DFT results

r2SCAN+rVV10 predicts that VNb2FeSe10 (Pm) has a volume per atom of 22 Å³/atom.
r2SCAN meta-GGA predicts that RaPbB2O6 (R-3) has a Pb 6s PDOS per atom integrated over occupied states of 0.9, a centroid of the occupied Pb 6s PDOS (E_VBM = 0) of -7.52 eV, a Pb 6p PDOS per atom integrated over occupied states of 0.9, a centroid of the occupied Pb 6p PDOS (E_VBM = 0) of -4.37 eV, a B 2p PDOS per atom integrated over occupied states of 1.0 and a centroid of the occupied B 2p PDOS (E_VBM = 0) of -3.97 eV.
r2SCAN meta-GGA predicts that CaLa2MgIr (P4/mmm) has a Fermi-level density of states of 0.55 per eV per atom.
r2SCAN meta-GGA predicts that Sc5Si2Bi (I4/mcm) has a net spin magnetisation including spin-orbit coupling of 2.11 μB per formula unit.
r2SCAN+rVV10 gives silicon monoselenide (SiSe) (Imma) an E_f of -0.3 eV/atom.
r2SCAN meta-GGA gives Bi2Rh2NbY (Pmn21) an Y 4d PDOS per atom integrated over occupied states of 2.1, a centroid of the occupied Y 4d PDOS (E_VBM = 0) of -2.23 eV, a Nb 4d PDOS per atom integrated over occupied states of 4.0, a centroid of the occupied Nb 4d PDOS (E_VBM = 0) of -2.37 eV, a Rh 4d PDOS per atom integrated over occupied states of 8.4 and a centroid of the occupied Rh 4d PDOS (E_VBM = 0) of -2.71 eV.
r2SCAN+rVV10 gives ReSbO2F8 (P21/c) an energy separation ΔE to the next valence band of 0.00 eV.
r2SCAN+U gives Ac2ScCrO6 (P21/c) an E_hull of 0.0 meV atom⁻¹, a density of 8.23 g/cm³ and a heat of formation with spin-orbit effects included of -3.550 eV/atom.
r2SCAN meta-GGA gives NiMn3Ta2 (R-3m) a mean Bader effective charge QB of Ta of 0.68 e, a mean Bader effective charge QB of Mn of -0.14 e and a mean Bader effective charge QB of Ni of -0.93 e.
r2SCAN meta-GGA predicts that NpMnLiO6 (P42nm) has a mh* (ab plane) of 3.3 m_e and a hole mass parallel to the c-axis of 2.7 m_e.
r2SCAN meta-GGA predicts that Fe2TlS2 (Cmcm) has a stiffness matrix element C44 of 16.2 GPa, a stiffness matrix element C55 of 23.2 GPa and a stiffness matrix element C66 of 17.2 GPa.
r2SCAN meta-GGA gives Al2WV5 (Pbam) a Fermi-level density of states of 0.73 per eV per atom.
r2SCAN meta-GGA gives Rh2CaSi (P63/mmc) a ρλ along the worst axis of 31.5 ×10⁻¹⁶ Ω m².
r2SCAN+U gives CuAg2BrCl3 (R-3m) a total magnetic moment per atom of 0.1 μ_B/atom.
r2SCAN+rVV10 predicts that C15H12S4 (P21212) has a m*_DOS (electrons) of 4.6 m_e, a CB effective density of states at 300 K of 2.5e+20 per cm³, an energy difference between the first and second conduction bands of 0.00 eV, a hole effective mass mp* of 9.8 m_e, a m*_DOS,h of 7.6 m_e and a NV (300 K) of 5.2e+20 per cm³.
r2SCAN+rVV10 predicts that PbTlBr3 (R3c) has a mean Bader effective charge QB of Tl of 0.71 e, a mean Bader effective charge QB of Pb of 1.21 e and a mean Bader effective charge QB of Br of -0.64 e.
r2SCAN+rVV10 gives indium monoiodide (InI) (Cmcm) an electric field gradient (EFG) Vzz at indium nuclei of -3.56 ×10²¹ V/m², an EFG asymmetry parameter η at the In site of 0.65, an In NQCC (absolute value) of 66.5 MHz, a highest pure quadrupole resonance frequency of indium of 10.7 MHz, an electric field gradient (EFG) Vzz at iodine nuclei of 1.39 ×10²¹ V/m² and an EFG asymmetry parameter η at the I site of 0.58. Measurements on it find a field gradient asymmetry of 0.7 (for In, give or take 0.1, at room temperature, by solid-state NMR, on a powder) and a quadrupole coupling of 44 MHz (for In, for ¹¹⁵In, at room temperature, by solid-state NMR, on a powder).
r2SCAN+rVV10 predicts that TaMn2Te6 (C2/m) has a mean atoms-in-molecules (AIM) basin volume for Mn of 12.5 Å³, a mean atoms-in-molecules (AIM) basin volume for Ta of 15.7 Å³ and a mean atoms-in-molecules (AIM) basin volume for Te of 34.1 Å³.
r2SCAN+rVV10 gives Sn6As2Te3Se (C2/m) a perceptual lightness L* of 88, a color coordinate a* of 1, a colour coordinate b* of 2 and a chroma C* of 2.
r2SCAN with spin–orbit coupling gives V2CSb (R-3m) a V orbital moment for magnetization along the c axis of -0.010 Bohr magnetons, a Sb orbital moment for magnetization along the c axis of -0.003 Bohr magnetons, a V orbital moment for magnetization along the a axis of -0.011 Bohr magnetons and a Sb orbital moment for magnetization along the a axis of -0.001 Bohr magnetons.
r2SCAN meta-GGA predicts that AgSc3N (P4/mbm) has an E_f of -1.0 eV/atom.
r2SCAN+rVV10 gives Ca2LaSe3 (Immm) an E_f of -2.3 eV/atom.
r2SCAN meta-GGA gives Pt2Y3Si2 (Cmcm) a G of 58.8 GPa, a Young modulus of 151 GPa, a ν of 0.28, a density of 8.27 g/cm³, a bulk modulus B of 115 GPa and a universal anisotropy index (5G_V/GR + KV/KR − 6) of 0.29.
r2SCAN meta-GGA gives PtMgY (Pnma) a B0 of 91 GPa.
r2SCAN+rVV10 gives PuCl2F2 (Cmmm) an electron effective mass m* of 15.00 m_e.
r2SCAN shifted to the HSE06 gap with spin–orbit coupling predicts that Pa2PoO7 (R-3m) has a direct-transition absorption onset at α = 1 × 10⁴ cm⁻¹ of 3.86 eV, a calculated absorption threshold measured from the band-gap energy of 0.35 eV, a direct-transition absorption onset at α = 10 × 10⁴ cm⁻¹ of 3.89 eV, a coefficient of direct absorption for 589 nm light of 0.00 per μm and an ideal solar cell efficiency for a 0.5 μm thick absorber with direct absorption only of 0.1 %.
r2SCAN meta-GGA predicts that BaCa2RuO5 (Immm) has a stiffness matrix element C44 of 60.0 GPa, a stiffness matrix element C55 of 72.2 GPa and a stiffness matrix element C66 of 39.2 GPa.
r2SCAN meta-GGA predicts that La2Zn2N3 (C2/m) has a B0 of 128 GPa.
r2SCAN meta-GGA predicts that MnPbLi3O6 (P1) has an electron effective mass m* of 21.00 m_e.
r2SCAN+U gives SnCrMgLaO6 (Pc) a mean atoms-in-molecules (AIM) basin volume for La of 16.9 Å³, a mean atoms-in-molecules (AIM) basin volume for Mg of 5.3 Å³, a mean atoms-in-molecules (AIM) basin volume for Cr of 7.7 Å³, a mean atoms-in-molecules (AIM) basin volume for Sn of 9.6 Å³ and a mean atoms-in-molecules (AIM) basin volume for O of 12.8 Å³.
r2SCAN+rVV10 gives DyNa2KCl6 (R3) a m*_DOS (electrons) of 18 m_e, a CB effective density of states at 300 K of 1.9e+21 per cm³, an energy difference between the first and second conduction bands of 0.01 eV, a hole effective mass mp* of 20 m_e, a m*_DOS,h of 24 m_e and a NV (300 K) of 3e+21 per cm³.
r2SCAN meta-GGA predicts that Al2NbHf3C2 (P3m1) has a Fermi-level DOS including spin-orbit effects of 0.30 per eV per atom and an atomisation energy per atom including spin-orbit effects of 6.58 eV/atom.